Computed values

1. tetragonal MnCu$_{8}$ intermetallic (I4/mmm), (110) surface: r2SCAN meta-GGA work function 4.4 eV
2. monoclinic ordered CuGaTe$_{0.5}$S$_{1.5}$ (C2): HSE06 hybrid DFT calculated band gap 1.8 eV
3. rhombohedral Y$_{3}$Cu$_{2}$Al$_{7}$ intermetallic (R-3m), (10-11) surface: r2SCAN meta-GGA work function 3.3 eV
4. Sr2ZnMoO6 (I4/m): evGW0 calculated band gap 4.3 eV; vs experiment: band gap = 2.7 eV (powder, diffuse reflectance)